{"compound": "LiSr2CuSb2", "space_group": "P-6m2", "method": "HSE", "theoretical smallest direct gap [eV]": 1.40}
{"compound": "CdTi3B4", "space_group": "#166", "system": "compare: mixture", "method": "BEEF-vdW against the same mixture", "BEEF-vdW decomposition energy ΔE_d (compound minus competing-phase mixture) [meV atom⁻¹]": 32}
{"compound": "ZnF2", "space_group": "Pbcn", "method": "r²SCAN", "average volume per atom [Å³/atom]": 11.3, "measured": "ZnF2 (P42/mnm): volume = 11.56 Å³/atom (diffraction)"}
{"compound": "GaLi3F6", "space_group": "#12", "method": "GGA-PBEsol", "electronic dielectric constant": 2.12, "lowest optical phonon frequency at Γ [cm-1]": -156, "highest Γ-point phonon frequency including LO–TO splitting [cm-1]": 631}
{"compound": "Ruddlesden–Popper PbCs2I2Cl2", "method": "at 0 K, the Pockels tensor", "maximum r_ij^S [pm/V]": 0.00, "maximum clamped n³r/ε (ε along the applied field) [pm/V]": 0.00, "maximum clamped electro-optic figure of merit n³r [pm/V]": 0.0}
{"compound": "Au2Ta", "space_group": "#71", "method": "r²SCAN", "average volume per atom [Å³/atom]": 17.1}
{"compound": "AcYFr2S4", "space_group": "#164", "method": "HSE", "theoretical band gap [eV]": 3.27}
{"compound": "c-Na3PS4", "method": "the Wannier-Mott model (on r²SCAN's masses and permittivity)", "Wannier-Mott exciton radius [angstrom]": 5.8, "excitonic binding energy E_B from the Mott–Wannier model [eV]": 0.310}
{"compound": "Co2YSi2", "space_group": "#139", "method": "r²SCAN", "phonon-limited resistivity at 300 K along the most conductive direction (r2SCAN) [uOhm cm]": 7.89, "r2SCAN electrical resistivity anisotropy ratio (max/min)": 2.08, "electrical resistivity due to phonon scattering at 77 K, calculated with Ziman's formula and the r2SCAN functional [uOhm cm]": 1.20, "temperature coefficient of the phonon-limited resistivity at 300 K in r2SCAN [% per K]": 0.40, "τ_Drude (300 K, r2SCAN) [fs]": 24.1, "r2SCAN plasma frequency [eV]": 4.10}
{"compound": "HfBa2O4", "space_group": "#139", "method": "r²SCAN+rVV10", "total magnetic moment per atom [Bohr magnetons per atom]": 0.00}
{"compound": "MoVN2", "space_group": "#194", "method": "r²SCAN", "theoretical density [g/cm3]": 7.63, "energy relative to competing phases [meV atom⁻¹]": 39, "crystal binding energy relative to isolated atoms [eV per atom]": 5.88, "electronic DOS g(E_F) [per eV per atom]": 0.36}
{"compound": "NdSrON", "space_group": "#123", "method": "r²SCAN", "theoretical density [g/cm3]": 6.34, "energy relative to competing phases [meV atom⁻¹]": 71}
{"compound": "InZn2AgSe4", "space_group": "#82", "method": "r²SCAN", "theoretical density [g/cm3]": 5.52, "energy relative to competing phases [meV atom⁻¹]": 12, "crystal binding energy relative to isolated atoms [eV per atom]": 2.97}
{"compound": "Ca3SnF4", "space_group": "P4/mmm", "method": "r²SCAN+rVV10", "theoretical band gap [eV]": 0.00}
{"compound": "PaP3", "space_group": "P63/mmc", "method": "r²SCAN", "total magnetic moment per atom [Bohr magnetons per atom]": 0.00}
{"compound": "Sr2SiS3F2", "space_group": "#62", "method": "r²SCAN", "E_form [eV per atom]": -2.57}